Simulation summary

| Crystal | Symmetry | System | Method | Formation energy [eV/atom] | measured |
|---|---|---|---|---|---|
| YScCl₃ | C2/m, #12 | - | r²SCAN | -2.10 | - |
| LiWOs₂ | Fm-3m, #225 | - | r²SCAN | 0.03 | - |
| Li2CrVO4 | Imma | - | r2SCAN+U | -2.44 | - |
| Ta₄RuB₄ | Immm, #71 | - | PBE | -0.74 | - |
| CaV₂O₆ | C2/m, #12 | - | r2SCAN+rVV10 | -2.84 | formation enthalpy = -2329.3 kJ/mol (single crystal, 298 K) |
| CoTeO₄ | P2₁/c, #14 | - | r2SCAN+U+rVV10 | -1.26 | - |
| LiReO₄ | I4₁/a, #88 | - | r²SCAN | -1.93 | LiReO4 (phase not stated): formation enthalpy = -253.4 kcal/mol (298 K) |
| MnGe | P6₃/mmc, #194 | - | r²SCAN | -0.12 | - |
| alpha-Sb₂O₃ | - | - | r²SCAN | -1.41 | formation enthalpy = -336.8 kcal/mol for Sb4O6 (senarmontite, cubic) |
| FeVO4 | Cmmm | - | r2SCAN+U | -1.91 | FeVO4 (P-1): formation enthalpy = -277.72 kcal/mol (298 K) |
| ErFe₄P₂ | P4₂/mnm, #136 | no spin | r²SCAN | -0.43 | - |
| Sr₂CoMoO₆ | P2₁/c, #14 | - | r2SCAN+U | -2.50 | Sr2CoMoO6 (I4/m): formation enthalpy = -2423 kJ/mol, or -2.511 eV/atom (powder, 298.15 K, drop solution calorimetry) |
| PCl₄ | Cm, #8 | - | r2SCAN+D4 | -0.78 | - |
| AgAlSiTe₄ | I-4, #82 | - | HSE06 | -0.33 | - |
| K₃Nb₃Si₂O₁₃ | P-62m, #189 | - | r2SCAN+rVV10 | -2.90 | - |
| La₃CI₂ | C2/m, #12 | - | r2SCAN+rVV10 | -0.99 | - |
| Ti₅GeAs₂ | Cmcm, #63 | - | r²SCAN | -0.90 | - |
| Sr₆NiI₁₀ | P-1, #2 | - | r²SCAN | -1.58 | - |
| ZnHfF₆ | P312, #149 | - | r²SCAN | -3.50 | - |
| Ho₂Pd₃Sb₂ | Pn-3m, #224 | - | r²SCAN | -0.98 | - |
| NiScO₃ | C2/m, #12 | - | r2SCAN+U | -2.29 | - |
| BiScSe₃ | Pnma, #62 | - | r2SCAN+rVV10 | -1.19 | - |
| PrNbO4 | C2/c | - | r²SCAN | -3.38 | - |
| BaLa2Mo2O3N4 | I4/mmm | - | r²SCAN | -1.92 | - |